First-principles data

Q: What does HSEsol give for ScGa₂N₃ (space group P3m1)?
A: The calculated widest gap near the Fermi level is 3.534 eV and the calculated gap between filled and empty levels is 3.534 eV.

Task: estimate the DFT-r2SCAN result for the B_{C} defect (next to 6 Ta) in HfTa₃C₄ (space group Pm3̄m) (1 in 16).
Answer: lattice constant a 4.510 Å, mean distance from the doped site to its 6 nearest neighbours 2.251 Å and change in volume per atom 0.468 %

Q: What does optB88-vdW give for a free-standing 2D crystal of Sn₂GeZnO₄ (space group Pm) (2 layers) (remark: doubtful)?
A: The ionization potential is 3.97 eV.

Q: What does PET-OMat-S (machine-learned potential) give for WAlN₂ (space group P3m1)?
A: The elastic constant C44 is 78.30 GPa, the Poisson's ratio (Hill average) is 0.334, the longitudinal speed of sound in a polycrystal is 6.314 km/s, the transverse speed of sound in a polycrystal is 3.156 km/s and the elastic Debye temperature is 470.6 K.

Task: estimate the DFT-HSE06 result for cobalt(II) tantalate (001) (space group P4₂/mnm) (4.5 Å film).
Answer: calculated band gap 2.68 eV
In experiments on CoTa2O6 (P42/mnm), the optical gap is 3.22 eV (taking the gap as direct, at an unstated temperature, by diffuse reflectance, on a powder).

Q: What does DFT-PBEsol give for NiCu₂Al (110) (space group F4̄3m) (10.1 Å film)?
A: The density of states within about 0.2 eV of the Fermi level is 0.474 states/eV per atom.

Q: What does DFT-PBEsol give for Nb substituting for Ta (6-fold site) in MgTiTa2O8 (space group P2) (1 in 4)?
A: The lattice constant a is 4.651 Å, the lattice constant b is 5.632 Å, the lattice constant c is 5.003 Å, the mean distance from the doped site to its 6 nearest neighbours is 1.992 Å and the change in volume per atom is -0.055 %.

Q: What does DFT-PBEsol give for the V_{In}× defect (next to 1 In and 3 Se) in ordered InSe₀.₅S₀.₅ (space group Pmn2₁) (32-atom cell, from the pure elements)?
A: The formation energy is 2.62 eV.

Q: What does DFT-r2SCAN give for a neutral In vacancy (site 3 of 4) in In4P3Sb (space group P3m1) (32-atom cell, from the pure elements) (remark: doubtful)?
A: The formation energy is 3.75 eV.

Q: What does DFT-PBE give for the Ti_{Ga} defect (site 1 of 2) in GaAl₂N₃ (space group Pm) (1 in 4)?
A: The lattice constant a is 5.465 Å, the lattice constant b is 3.156 Å, the lattice constant c is 7.735 Å, the mean distance from the doped site to its 4 nearest neighbours is 1.981 Å and the change in volume per atom is 0.933 %.

Task: estimate the DFT (LDA) result for the Hg_{In} defect in ordered In₀.₅Ga₀.₅Te (space group P6̄m2) (1 in 8) (remark: doubtful).
Answer: net spin moment of the cell 0.000 μB and largest spin moment on one atom 0.000 μB

Task: estimate the PW91 result for CsCl-type MgRh (110) (space group Pm3̄m) (6.5 Å film).
Answer: density of states within about 0.2 eV of the Fermi level 0.943 states/eV per atom

Q: What does revPBE give for a free-standing 2D crystal of ordered W₀.₅Mo₀.₅O₂?
A: The electron affinity is 5.32 eV.

Q: What does PBE+D3(BJ) give for a sheet of Mo3ReS8 (space group Pm) (2 layers) (remark: doubtful)?
A: The work function is 4.16 eV.

Q: What does DFT-PBEsol give for the Si_{Ge}× defect (site 1 of 2) in ordered Ge₀.₅Si₀.₅C (space group P3m1) (under -1% of biaxial strain in the (0001) plane, 32-atom cell)?
A: The mean outward shift of the defect site's first shell of neighbours is -0.059 Å and the largest shift of a host atom is 0.068 Å.

Task: estimate the DFT-PBE result for ZnCdGe2P4 (space group I-4).
Answer: volume 21.8 Å³/atom

Q: What does PET-MAD-S 1.6 (machine-learned potential) give for the Si_{Ge}× defect in ordered Si₀.₅Ge₀.₁₂₅Sn₀.₃₇₅ (space group R3m) (32-atom cell, from the pure elements)?
A: The formation energy is 0.16 eV.

Q: What does DFT-PBE give for TaW2Si6 (space group Fmmm)?
A: The density of states within about 0.2 eV of the Fermi level is 0.261 states/eV per atom.

Task: estimate the DFT-PBEsol result for ordered Ga₀.₂Al₀.₈As (100) (space group I4̄) (9.0 Å film).
Answer: calculated band gap 0.53 eV

Task: estimate the DFT-PBEsol result for IrPtGeSi (010) (space group P2₁/m) (7.2 Å film).
Answer: density of states within about 0.2 eV of the Fermi level 0.460 states/eV per atom

Task: estimate the DFT-PBEsol result for ordered Sc₀.₅Al₀.₅N (110) (space group P4/mmm) (10.7 Å film).
Answer: ionization potential 3.68 eV

Q: What does DFT-PBE give for ordered In₀.₈Ga₀.₂P₀.₄As₀.₆ (space group Imm2)?
A: The shear modulus (Hill average) is 29.61 GPa, the Young's modulus (Hill average) is 75.20 GPa, the Poisson's ratio (Hill average) is 0.270, the Vickers hardness (empirical estimate) is 4.471 GPa, the longitudinal speed of sound in a polycrystal is 4.339 km/s and the transverse speed of sound in a polycrystal is 2.436 km/s.

Task: estimate the PBE+D3(BJ) result for the Br_{Se} defect in 1T-tin(IV) selenide (1 in 18).
Answer: lattice constant a 3.871 Å, lattice constant c 5.877 Å, mean distance from the doped site to its 3 nearest neighbours 2.914 Å and change in volume per atom -0.429 %

Task: estimate the MACE-MPA-0 (machine-learned potential) result for KScBr₄ (space group Cmmm).
Answer: volume 38.3 Å³/atom

Q: What does DFT-PBE give for the Se_{Sb} defect in zinc-blende gallium(III) antimonide (space group F4̄3m) (12.5% Se)?
A: The calculated gap between filled and empty levels is 0.000 eV.

Q: What does DFT (LDA) give for a free-standing 2D crystal of ordered InTe₀.₅Se₀.₅ (space group Cm) (2 layers)?
A: The calculated band gap is 0.82 eV.

Q: What does DFT-r2SCAN give for TaWN₂ (112̄0) (space group P6̄m2) (4.4 Å film)?
A: The work function is 4.04 eV.

Task: estimate the DFT (LDA) result for Te substituting for As in B3As2Sb (space group Imm2) (1 in 10).
Answer: lattice constant a 3.495 Å, lattice constant b 10.46 Å, lattice constant c 4.926 Å, mean distance from the doped site to its 4 nearest neighbours 2.238 Å and change in volume per atom 1.984 %

Q: What does DFT-PBEsol give for ordered Hg₀.₆Zn₀.₄Se₀.₂Te₀.₈ (space group R3m)?
A: The volume is 30.7 Å³/atom.

Q: What does DFT-PBE give for fcc palladium (001) (5.9 Å film)?
A: The mean distance to the nearest neighbour is 2.764 Å, the distance between the film's outermost nuclei is 3.877 Å and the shortest distance between two atoms is 2.764 Å.

Task: estimate the DFT-r2SCAN result for BaAlSi (112̄0) (space group P6̄m2) (8.6 Å film).
Answer: work function 3.24 eV

Q: What does SevenNet-0 (machine-learned potential) give for the V_{Cs}× defect in Cs₂NaBiF₆ (space group P4/mmm) (30-atom cell, from the pure elements)?
A: The formation energy is 4.05 eV.